Calculated properties

Calculations on Cl6CuLiSr [P312] with r²SCAN+D4 (remark: doubtful) yield a hole mass (harmonic mean over directions) of 4.761 m_e. With mTASK, we obtain for Nb2ReS2Se4 [P3m1] a density of states within about 0.2 eV of the Fermi level of 0.480 states/eV per atom, a spin polarisation near the Fermi level of 4.74 % and a largest spin moment on one atom of 2.492 μB. With GGA-PBEsol, we obtain for GePt4Si3Ti4 [P-43m] (remark: doubtful) a static dielectric constant of 23.2. Calculations on Au5Ta [C2/m] ((001) in-plane biaxial strain of -1.5%) with GGA-PBEsol (remark: doubtful) yield an energy relative to the unstrained cell of 4.715 meV/atom. Calculations on Ga2MgSeTe3 [P1] with SevenNet-l3i5 (machine-learned potential) yield a lowest optical phonon at the zone centre (negative if imaginary) of 60.27 cm⁻¹. With r²SCAN, we obtain for CHf4N3 [P-3m1] a phonon-limited resistivity at 300 K of 23.5 μΩ cm. With GGA-PBEsol, we obtain for hcp Cd (uniaxially strained by -2.25% along [11-20]) (remark: doubtful) a mean Fermi velocity of 12.10 10⁵ m/s and an energy relative to the unstrained cell of 2.002 meV/atom. With vdW-DF3-opt2, we obtain for VTa3 [P4/mmm] a volume of 16.8 Å³/atom. With MS0, we obtain for 2H-GeSi (at a pressure of 4 GPa) a volume of 20.2 Å³/atom. Measurements on unstrained Zr2CS (211 MAX phase, hexagonal, P63/mmc) find a band gap of 0 eV (metallic, no gap). With AM05, we obtain for Zr2CS MAX phase [P63/mmc] (-1.5% biaxial strain in the (10-10) plane) a calculated band gap of 0.00 eV. With r²SCAN, we obtain for NSc2 [R-3m] a phonon-limited resistivity at 300 K of 32.9 μΩ cm. With TASK, we obtain for InS2Y [R-3m] (using the ScInS2 cell parameters) a calculated band gap of 0.70 eV. Calculations on RhAl3S6 [R-3] with DD-RSH-CAM yield a calculated band gap of 2.03 eV. With r²SCAN+D3(BJ), we obtain for GaIn5S3Se3 [P3m1] ((0001) in-plane biaxial strain of +2.25%) a lattice constant a of 3.988 Å, a lattice constant c of 24.26 Å, a density of 4.856 g/cm³, a mean distance to the nearest neighbour of 2.575 Å, a shortest distance from In to its first shell of neighbours of 2.548 Å and a longest distance from In to its first shell of neighbours of 2.796 Å. With r²SCAN, we obtain for AuCa4Ga [P4/mmm] a density of states within about 0.2 eV of the Fermi level of 0.659 states/eV per atom, a Drude plasma energy (mean over directions) of 4.088 eV, a Drude plasma energy (in the basal plane) of 4.165 eV, a Drude plasma energy (along c) of 3.929 eV, a resistivity times mean free path, ρλ (mean over directions) of 18.67 10⁻¹⁶ Ω m² and a resistivity times mean free path, ρλ (in the basal plane) of 18.39 10⁻¹⁶ Ω m². With Stillinger-Weber (force field), we obtain for Cd4HgTe5 [I-4] an elastic constant C44 of 22.24 GPa, a Poisson's ratio (Hill average) of 0.308, a longitudinal speed of sound in a polycrystal of 3.273 km/s, a transverse speed of sound in a polycrystal of 1.724 km/s and an elastic Debye temperature of 177.2 K. Calculations on CaMg3O4 [Cmmm] with GGA-PBEsol (remark: without LO-TO splitting) yield a highest zone-center phonon frequency of 573 cm-1. With optB88-vdW, we obtain for TaPb2CGe2 [I-4m2] a density of states within about 0.2 eV of the Fermi level of 0.535 states/eV per atom. Calculations on Bi2O2Se [I4/mmm] (+3.6% shear, axes [100] and [001]) with r²SCAN yield a calculated band gap of 0.84 eV. With r²SCAN, we obtain for Pd2Si3 [P63/mmc] (uniaxially strained by -1.2% along [0001]) a mean transverse strain of 0.365 %. With GGA-PBEsol, we obtain for CoGaMnW [I4/mmm] a density of states within about 0.4 eV of the Fermi level of 0.819 states/eV per atom, a shear modulus (Hill average) of 94.19 GPa, a Young's modulus (Hill average) of 250.7 GPa, a highest zone-centre vibration of the computed cell of 292.7 cm⁻¹, a Poisson's ratio (Hill average) of 0.331 and a longitudinal speed of sound in a polycrystal of 5.479 km/s. Calculations on SbTeZn2 [P-6m2] with GGA-PBEsol yield a lowest optical phonon at the zone centre (negative if imaginary) of 70.80 cm⁻¹. Calculations on BaPtSn [P-6m2] with HSE yield a lowest optical phonon at the zone centre (negative if imaginary) of 60.15 cm⁻¹. With r²SCAN+D3(BJ), we obtain for Cu2InY2 [Immm] a density of states within about 0.2 eV of the Fermi level of 0.732 states/eV per atom. Calculations on As4Ga4HgSe [R3m] with PET-OMAD-S+D3(BJ) (machine-learned potential) yield a volume of 23.0 Å³/atom. With GGA-PBEsol, we obtain for BaCuSn [Imm2] a lowest optical phonon at the zone centre (negative if imaginary) of 58.76 cm⁻¹, an electron-phonon coupling constant λ of 0.273 and an electrons' mean free path at 300 K of 10.08 nm. With HSE, we obtain for Ba2ZnO3 [Pnma] a calculated band gap of 4.09 eV. Calculations on Rb3S4W [I-43m] with PET-MAD-S 1.6 (machine-learned potential) yield a bulk modulus of 14 GPa. Calculations on HfNb2Si2Zr [I4mm] with PET-MAD-S 1.6 (machine-learned potential) yield a formation energy of -0.76 eV/atom. With r²SCAN+D3(BJ)-ATM, we obtain for YCuSe2 [Pnma] a calculated smallest direct gap of 1.648 eV. With HSE, we obtain for CsKSe [C2/m] (using the CsTlSe cell parameters) a calculated smallest direct gap of 2.245 eV. Calculations on LiLa2AgO2Se2 [P-4m2] with HSE yield a calculated smallest direct gap of 3.000 eV.